Simulation summary

We ran PBE+D3(BJ) on 1T-TiSe2 (P-3m1) (at 4 GPa) and found that its lattice parameter along the a axis is 3.415 Å, its lattice constant c is 5.661 Å, its density is 5.978 g/cm^3, its average nearest-neighbour interatomic distance is 2.516 Å, its shortest Ti–neighbor distance in the first coordination shell is 2.516 Å and its longest Ti bond length in the first coordination shell is 2.516 Å. In experiments on TiSe2 (1T, P-3m1) at ambient pressure, a = 3.542, c = 6.015 Å. In experiments on TiSe2 (hexagonal, P-3m1) at ambient pressure, the density is 5.26 g/cm³.

When ordered InP0.5As0.5 (P3m1) (ε_[0001] = -0.5%, uniaxial) is calculated with PBEsol, the lattice parameter along the a axis is 4.226 Å, the lattice constant c is 6.903 Å, the density is 5.218 g/cm^3, the average nearest-neighbour interatomic distance is 2.569 Å, the shortest In–neighbor distance in the first coordination shell is 2.549 Å and the longest In bond length in the first coordination shell is 2.632 Å.

We ran PBEsol on Pb2FeNbO6 (Fm-3m) (no spin) and found that its lattice parameter along the a axis is 7.788 Å, its density is 9.268 g/cm^3 and its average nearest-neighbour interatomic distance is 2.084 Å. Measurements on PbNb0.5Fe0.5O3 (alloy, rhombohedral perovskite, R3m) find a density of 8.47 g/cm³ (ceramic, 298 K, X-ray density, X-ray diffraction).

When MnMoO4 (Cmmm) (+1% biaxial strain in the (010) plane) is calculated with LDA, the lattice parameter along the a axis is 6.449 Å, the length of lattice vector b is 6.528 Å, the lattice constant c is 2.810 Å, the density is 6.032 g/cm^3, the average nearest-neighbour interatomic distance is 1.892 Å and the shortest Mo–neighbor distance in the first coordination shell is 1.942 Å. In experiments on unstrained MnMoO4 (α, C2/m), the density is 4.05 g/cm³ (297 K, pycnometry).

When molybdenum iridium oxide (Mo3IrO8) (R-3) (biaxial ε_∥ = -0.8%, (0001) plane) is calculated with PBE, the lattice parameter along the a axis is 6.998 Å, the lattice constant c is 8.689 Å, the density is 8.219 g/cm^3, the average nearest-neighbour interatomic distance is 2.026 Å, the shortest Mo–neighbor distance in the first coordination shell is 2.024 Å and the longest Mo bond length in the first coordination shell is 2.042 Å.

When intermetallic AlCu (R-3m) is calculated with PBEsol, the lattice parameter along the a axis is 2.748 Å, the lattice constant c is 12.21 Å, the density is 5.645 g/cm^3 and the average nearest-neighbour interatomic distance is 2.581 Å. In experiments on AlCu (η, C2/m), the density is 5.31 g/cm³.

When sodium copper selenide (NaCuSe) (P4/nmm) (biaxial ε_∥ = +0.8%, (110) plane) is calculated with PBE, the lattice parameter along the a axis is 4.106 Å, the lattice constant c is 6.953 Å, the density is 4.690 g/cm^3, the average nearest-neighbour interatomic distance is 2.708 Å, the shortest Se–neighbor distance in the first coordination shell is 2.567 Å and the longest Se bond length in the first coordination shell is 2.567 Å. Experimentally, unstrained NaCuSe (P4/nmm) has a = 4.1, c = 6.82 Å (diffraction).

When an isolated sheet of Sb2Ge3O9 (uniaxial strain ε_yy = +1.5%, y in-plane and ⊥ shortest lattice vector) is calculated with r2SCAN, the lattice parameter along the a axis is 7.334 Å, the length of lattice vector b is 7.269 Å, the average nearest-neighbour interatomic distance is 1.775 Å, the vertical distance between the top and bottom atoms is 4.793 Å, the shortest O–neighbor distance in the first coordination shell is 1.744 Å and the longest O bond length in the first coordination shell is 1.947 Å.

We ran PBEsol on intermetallic La3Ag (P6_3/mmc) (under 3 GPa pressure) and found that its lattice parameter along the a axis is 7.012 Å, its lattice constant c is 5.093 Å, its density is 8.033 g/cm^3, its average nearest-neighbour interatomic distance is 3.179 Å, its shortest Ag–neighbor distance in the first coordination shell is 3.179 Å and its longest Ag bond length in the first coordination shell is 3.508 Å.

We ran r2SCAN on Si2CGe (I-42d) (biaxial ε_∥ = +1%, (001) plane) and found that its lattice parameter along the a axis is 5.021 Å, its lattice constant c is 9.570 Å, its density is 3.877 g/cm^3, its average nearest-neighbour interatomic distance is 2.058 Å, its shortest C–neighbor distance in the first coordination shell is 1.956 Å and its longest C bond length in the first coordination shell is 1.956 Å.

We ran r²SCAN+D3(BJ) on W3NbS4Te4 (P3m1) (biaxial ε_∥ = +1.2%, (0001) plane) and found that its lattice parameter along the a axis is 3.423 Å, its lattice constant c is 26.10 Å, its density is 8.043 g/cm^3, its average nearest-neighbour interatomic distance is 2.544 Å, its shortest W–neighbor distance in the first coordination shell is 2.444 Å and its longest W bond length in the first coordination shell is 2.722 Å.

We ran r2SCAN on ordered InP0.5Sb0.5 (R3m) (under 8 GPa pressure) and found that its lattice parameter along the a axis is 4.228 Å, its lattice constant c is 20.92 Å, its density is 5.883 g/cm^3, its average nearest-neighbour interatomic distance is 2.538 Å and its average distance from the In site to its 4 nearest neighbors is 2.603 Å.

When strontium barium rhodium oxide (SrBaRhO4) (I4mm) (biaxial ε_∥ = -1.2%, (001) plane) is calculated with PBEsol, the lattice parameter along the a axis is 3.882 Å, the lattice constant c is 13.02 Å, the density is 6.633 g/cm^3, the average nearest-neighbour interatomic distance is 2.154 Å, the shortest Sr–neighbor distance in the first coordination shell is 2.576 Å and the longest Sr bond length in the first coordination shell is 2.750 Å.

We ran r2SCAN on ordered Ga0.75Al0.25As (P3m1) (ε_[0001] = +2.4%, uniaxial) and found that its lattice parameter along the a axis is 3.983 Å, its lattice constant c is 13.49 Å, its density is 4.801 g/cm^3, its average nearest-neighbour interatomic distance is 2.459 Å, its shortest Al–neighbor distance in the first coordination shell is 2.456 Å and its longest Al bond length in the first coordination shell is 2.507 Å.

We ran PBEsol on intermetallic IrAl5 (R-3c) and found that its lattice parameter along the a axis is 4.671 Å, its lattice constant c is 28.44 Å, its density is 6.065 g/cm^3, its average nearest-neighbour interatomic distance is 2.682 Å, its shortest Ir–neighbor distance in the first coordination shell is 2.699 Å and its longest Ir bond length in the first coordination shell is 2.826 Å.

We ran PBE on niobium iron cobalt boride (Nb3FeCo3B7) (Cmcm) and found that its lattice parameter along the a axis is 3.211 Å, its length of lattice vector b is 18.36 Å and its lattice constant c is 8.880 Å.

We ran PBE on ordered Ga0.125Al0.875N (P3m1) (under 3 GPa pressure) and found that its lattice parameter along the a axis is 3.124 Å, its lattice constant c is 20.08 Å, its density is 3.626 g/cm^3, its average nearest-neighbour interatomic distance is 1.899 Å, its shortest Ga–neighbor distance in the first coordination shell is 1.926 Å and its longest Ga bond length in the first coordination shell is 1.979 Å.

When LaOs4Sb12 (Im-3) (at 8 GPa) is calculated with r2SCAN, the lattice parameter along the a axis is 9.173 Å, the density is 10.16 g/cm^3, the average nearest-neighbour interatomic distance is 2.641 Å, the shortest Os–neighbor distance in the first coordination shell is 2.591 Å, the longest Os bond length in the first coordination shell is 2.591 Å and the ΔV/V is -6.084 %. As measured, LaOs4Sb12 (filled skutterudite, Im-3) at ambient pressure has a = 9.309 Å (powder X-ray diffraction).

When Cd2Zn2S3Se (P3m1) is calculated with PBEsol, the lattice parameter along the a axis is 3.977 Å, the lattice constant c is 13.25 Å, the density is 4.856 g/cm^3 and the average nearest-neighbour interatomic distance is 2.405 Å.

We ran PBE+U on manganese gallium oxide (Mn6GaO8) (R-3m) and found that its lattice parameter along the a axis is 6.563 Å and its lattice constant c is 17.67 Å.

We ran PBE on ordered LiFeP0.5As0.5 (P4mm) (FM state) and found that its lattice parameter along the a axis is 3.738 Å, its lattice constant c is 5.992 Å, its density is 4.590 g/cm^3 and its average nearest-neighbour interatomic distance is 2.382 Å.

We ran PBE on strontium cadmium iron oxide (Sr3CdFe2O6) (C2/m) and found that its lattice parameter along the a axis is 9.023 Å, its length of lattice vector b is 5.791 Å, its lattice constant c is 6.762 Å, its density is 5.549 g/cm^3, its average nearest-neighbour interatomic distance is 2.135 Å and its lattice parameter β (conventional cell) is 99.10 deg.

We ran PBE on AlWMo (Imm2) and found that its lattice parameter along the a axis is 2.700 Å, its length of lattice vector b is 4.281 Å, its lattice constant c is 8.166 Å, its density is 10.79 g/cm^3, its average nearest-neighbour interatomic distance is 2.679 Å and its shortest Mo–neighbor distance in the first coordination shell is 2.668 Å.

When cubic strontium titanate is calculated with PBEsol, the lattice parameter along the a axis is 3.893 Å, the density is 5.164 g/cm^3, the average nearest-neighbour interatomic distance is 2.108 Å, the shortest Ti–neighbor distance in the first coordination shell is 1.946 Å and the longest Ti bond length in the first coordination shell is 1.946 Å. Measurements on SrTiO3 (Pm-3m) find a = 3.906 Å (single crystal, pure crystal) and a density of 5.13 g/cm³ (synthetic).

When Pb4SSe3 (I4/mmm) is calculated with PBEsol, the lattice parameter along the a axis is 6.056 Å, the lattice constant c is 24.23 Å, the density is 8.206 g/cm^3, the average nearest-neighbour interatomic distance is 3.004 Å, the shortest Se–neighbor distance in the first coordination shell is 3.028 Å and the longest Se bond length in the first coordination shell is 3.116 Å.

When ordered In0.5Ga0.25Al0.25As (P3m1) is calculated with PBE, the lattice parameter along the a axis is 4.202 Å, the lattice constant c is 13.88 Å, the density is 4.898 g/cm^3 and the average nearest-neighbour interatomic distance is 2.550 Å.

When intermetallic BaAgBi (P6_3/mmc) (under 1.5 GPa pressure) is calculated with r2SCAN, the lattice parameter along the a axis is 4.945 Å, the lattice constant c is 9.121 Å, the density is 7.811 g/cm^3, the average nearest-neighbour interatomic distance is 3.121 Å, the shortest Bi–neighbor distance in the first coordination shell is 2.855 Å and the longest Bi bond length in the first coordination shell is 2.855 Å. In the lab, BaAgBi (P63/mmc) at ambient pressure shows a = 4.949, c = 9.132 Å (powder XRD).

We ran PBE+U on chromium copper oxide (Cr9Cu3O16) (C2) and found that its lattice parameter along the a axis is 8.586 Å, its length of lattice vector b is 8.273 Å, its lattice constant c is 8.572 Å and its lattice parameter β (conventional cell) is 90.70 deg.

We ran r2SCAN on copper aluminum selenide (CuAl5Se8) (F-43m) and found that its lattice parameter along the a axis is 10.54 Å, its density is 4.707 g/cm^3 and its average nearest-neighbour interatomic distance is 2.439 Å.

We ran PBE on orthorhombic lanthanum tantalate (biaxial ε_∥ = -3.6%, (001) plane) and found that its lattice parameter along the a axis is 3.829 Å, its length of lattice vector b is 14.45 Å, its lattice constant c is 5.901 Å, its density is 7.807 g/cm^3, its average nearest-neighbour interatomic distance is 2.018 Å and its shortest Ta–neighbor distance in the first coordination shell is 1.887 Å. Experiment gives LaTaO4 (Cmc21) a = 3.931, b = 14.793, c = 5.618 Å (diffraction, on the paper's own axes).

When intermetallic ZrAl (P4/mmm) (ε_[001] = +1.6%, uniaxial) is calculated with r2SCAN, the lattice parameter along the a axis is 3.022 Å, the lattice constant c is 4.231 Å, the density is 5.081 g/cm^3, the average nearest-neighbour interatomic distance is 3.007 Å, the shortest Zr–neighbor distance in the first coordination shell is 3.007 Å and the longest Zr bond length in the first coordination shell is 3.022 Å. In the lab, unstrained ZrAl (Cmcm) shows a density of 5.02 g/cm³ (X-ray density, Guinier X-ray diffraction).

We ran PBE on ordered In0.6Ga0.4P0.4As0.6 (R3m) and found that its lattice parameter along the a axis is 4.185 Å, its lattice constant c is 51.46 Å, its density is 4.917 g/cm^3 and its average nearest-neighbour interatomic distance is 2.518 Å.